Simulation summary

Within HSE, CuGeSr [P63/mmc] is found to have a mean atomic volume of 23.9 A^3/atom.
CsLaO2 [P63/mmc] was studied in HSE, where its calculated bandgap equals 4.24 eV.
Within HSE, Ga2Al2Bi3Sb [C2] (remark: doubtful: it includes the strain energy of another functional's geometry) is found to have an E_mix (ref. GaAlBi2 and GaAlSb2, both I-42d) of 5.756 meV atom⁻¹.
BiLi2O4Tl [I-42m] was studied in r2SCAN+D4, where its softest optical mode frequency at q = 0 (negative if unstable) equals 100.1 cm⁻¹, its ⟨ε∞⟩ equals 6.378, its long-wavelength index of refraction (isotropic average) equals 2.526 and its optical birefringence (extraordinary minus ordinary) equals -0.215.
Within MACE-MPA-0 (machine-learned potential), Ga2GeO4 [Ama2] is found to have a softest optical mode frequency at q = 0 (negative if unstable) of 32.73 cm⁻¹.
VTaCSe2 [P3m1] (+1.5% biaxial strain in the (11-20) plane) was studied in rVV10, where its mean atomic volume equals 17.1 A^3/atom.
As2MgSi [Cm] was studied in GGA-PBEsol, where its mean atomic volume equals 23.4 A^3/atom.
Nb2SSeTi2 [Imma] was studied in SevenNet-l3i5 (machine-learned potential) (remark: doubtful: it includes the strain energy of another functional's geometry), where its E_mix (ref. TiNbSe and TiNbS, both P4/nmm) equals 10.07 meV atom⁻¹.
N2NbZr [P4/mmm] (+2.25% shear, axes [110] and [001]) was studied in GGA-PBEsol, where its average DOS within approximately ±0.2 eV of the Fermi level equals 0.438 states/eV per atom, its mean magnitude of the group velocity on the Fermi surface equals 8.458 10⁵ m/s, its strain energy equals 1.722 meV atom⁻¹ and its τ equals 2.389 GPa.
Within GGA-PBEsol, HfSi2Ta [P4/mmm] (cell parameters taken from HfTaAl2) (remark: doubtful) is found to have a mean magnitude of the group velocity on the Fermi surface of 4.991 10⁵ m/s.
Within GGA-PBEsol, Pd2Tl3 [P-3m1] is found to have an E_form of -0.16 eV atom⁻¹.
Within r²SCAN, Mo4Pt3Rh [Amm2] is found to have an electron-phonon resistivity at 300 K of 14.8 micro-ohm cm.
Within PET-OMat-S (machine-learned potential), PtAl4Ge [P4/mmm] is found to have an elastic modulus C44 of 42.04 GPa, a polycrystalline Poisson's ratio ν (Hill average) of 0.360, a longitudinal sound velocity vl (polycrystalline) of 4.621 km/s, a vt (polycrystal) of 2.162 km/s and a Debye characteristic temperature from elastic data of 275.3 K.
InGa3N2As2 [P3m1] was studied in PET-OMat-S (machine-learned potential), where its E_form equals 0.01 eV atom⁻¹.
Within LDA, LaYIr2B2N2 [P4mm] is found to have an E_form of -1.29 eV atom⁻¹.
BrMgSbSe2 [C2/m] was studied in GGA-PBEsol, where its E_form equals -0.87 eV atom⁻¹.
Within r²SCAN, CoGaGe [P4/nmm] is found to have an a-axis length of 3.958 angstrom, a length of lattice vector c of 5.435 angstrom, a theoretical density of 7.850 g/cc, a mean nearest-neighbor separation of 2.457 angstrom and a mean Co–neighbor distance (12 nearest neighbors) of 2.578 angstrom.
Zn3Si [P63/mmc] (on the lattice of Cu3Si) was studied in GGA-PBEsol, where its average DOS within approximately ±0.2 eV of the Fermi level equals 0.309 states/eV per atom.
Within GGA-PBEsol, BGa3N2P2 [P3m1] is found to have a Debye characteristic temperature from elastic data of 553.0 K.
AsCoO4 [C2/m] (under 6 GPa pressure) was studied in evGW0@PBEsol, where its calculated Eg^dir equals 2.918 eV.
Within MACE-MPA-0 (machine-learned potential), Hf2ZrN [Cmmm] (+1.2% uniaxial strain along [010]) is found to have a strain energy of 1.442 meV atom⁻¹ and a stress along the uniaxial loading direction (positive for tension) of 2.184 GPa.
Within Stillinger-Weber (force field), HgZn3S2Te2 [R3m] is found to have a mean atomic volume of 24.9 A^3/atom.
CaAuO2 [C2/m] (on the lattice of SrAuO2) was studied in SCAN0, where its calculated Eg^dir equals 3.617 eV.
Mo6Nb [R-3m] was studied in GGA-PBEsol, where its average DOS within approximately ±0.2 eV of the Fermi level equals 0.518 states/eV per atom, its isotropic shear modulus μ (Hill approximation) equals 122.3 GPa, its VRH-averaged elastic modulus E equals 318.3 GPa, its elastic modulus C11 equals 421.5 GPa, its elastic modulus C12 equals 177.0 GPa and its elastic modulus C13 equals 200.3 GPa.
Within GGA-PBEsol, CsSnFBr2 [P21/m] (at 6 GPa) (remark: without LO-TO splitting) is found to have a highest optical phonon frequency at Γ of 435 cm⁻¹.
AsNa3Sb2Sr3 [P-62m] (under 4.5 GPa pressure) was studied in vdW-DF2, where its mean atomic volume equals 28.5 A^3/atom.
Within r²SCAN, Fe2MnCo5Al4 [I4/mmm] is found to have a total magnetic moment per atom of 1.24 μB per atom.
Within HISS, GeO4Ti [I-4m2] (-2.4% biaxial strain parallel to (110)) is found to have a calculated Eg^dir of 5.152 eV, a strain energy of 12.20 meV atom⁻¹ and a mean in-plane stress σ∥ (positive = tensile) of -7.704 GPa.
GeS2 [I-42d] (under 2 GPa pressure) was studied in r²SCAN, where its mean atomic volume equals 22.3 A^3/atom. As measured, GeS2 (I-42d) at ambient pressure has a volume of 22.88 Å³/atom (diffraction).
Within r²SCAN, beta-Al2TiO5 [Cmcm] (-1% uniaxial strain along [001]) is found to have an a-axis length of 3.607 angstrom, a cell parameter along the b axis of 9.356 angstrom, a length of lattice vector c of 9.574 angstrom, a theoretical density of 3.738 g/cc, a mean nearest-neighbor separation of 1.851 angstrom and a minimum first-shell distance around Ti of 1.830 angstrom. In the lab, Al2TiO5 (pseudobrookite, Cmcm) shows a = 3.6 Å (Cmcm setting, single-crystal X-ray diffraction, on the paper's own axes). In the lab, unstrained Al2TiO5 (Cmcm) shows a density of 3.7 g/cm³.
O3Y2 [P63/mmc] was studied in HSE, where its theoretical density equals 4.952 g/cc, its mean nearest-neighbor separation equals 2.213 angstrom, its a-axis length equals 3.691 angstrom, its length of lattice vector c equals 12.84 angstrom and its first-shell ⟨d⟩ at the Y site equals 2.266 angstrom. Experiment gives O3Y2 (cubic, Ia-3) a density of 5.03 g/cm³ (theoretical density).
Cs3RbNa2As2 [P3m1] was studied in GGA-PBEsol, where its conduction-band effective mass equals 0.13 mₑ.